Calculated properties

r²SCAN+U predicts that TiNiLiO$_4$ (Imma) has a largest site-resolved magnetic moment of 0.99 μB, a volume magnetization μ$_{0M}$ of 0.16 T and an E(lowest non-FM order) − E(FM) of 4.9 meV per magnetic atom.
r2SCAN gives Os3Ir2Cu3 (R3m) a volume per atom of 13.4 Å³/atom.
PBE gives tapiolite-(Mn) (manganese tantalate) a formation enthalpy of -2.53 eV per atom.
r²SCAN+rVV10 gives NaH$_2$S$_2$O$_7$F (P$\bar{1}$) a calculated lowest direct bandgap of 6.48 eV.
r2SCAN predicts that BiCa$_2$SrN (Pmma) has a bulk modulus K of 55 GPa.
r2SCAN predicts that MoNbCa$_2$O$_6$ (P2$_1$/c) has a formation enthalpy of -2.90 eV per atom.
r2SCAN gives ReAgRa$_2$O$_6$ (Fm$\bar{3}$m) a formation enthalpy of -2.16 eV per atom.
r²SCANh predicts that CsFeO2 (Ima2) has a largest site-resolved magnetic moment of 3.64 μB, a volume magnetization μ$_{0M}$ of 0.00 T and an E(lowest non-FM order) − E(FM) of -384 meV per magnetic atom. When CsFeO2 (Pbca) is measured, the ordered moment is 3.9 μB (for Fe, neutron powder diffraction).
r²SCAN+rVV10 predicts that FeC$_2$N$_4$H$_2$ (Pnnm) has a volume per atom of 10.4 Å³/atom. Experimentally, it has a volume of 10.84 Å³/atom (293 K, diffraction).
r²SCAN+U gives Ca4FeO5 (C2/m) a volume per atom of 13.0 Å³/atom.
r²SCAN+rVV10 gives Cr$_3$Se$_3$Br$_2$Cl (P31m) a formation enthalpy of -1.03 eV per atom.
r²SCAN+rVV10 gives Cs3Tl2Cl5 (P4/mmm) a net magnetization of 0.00 μB/atom.
PBE predicts that LiB$_6$S$_3$ (C2/m) has a ρ of 2.43 g/cc and an E$_{coh}$ per atom of 5.22 eV per atom.
r2SCAN predicts that GdNiO3 (Pnma) has a volume per atom of 10.7 Å³/atom.
r2SCAN predicts that LaBr$_2$F (P6$_3$/mmc) has a formation enthalpy of -3.05 eV per atom.
r2SCAN predicts that YB$_3$C (Cmmm) has a formation enthalpy of -0.37 eV per atom.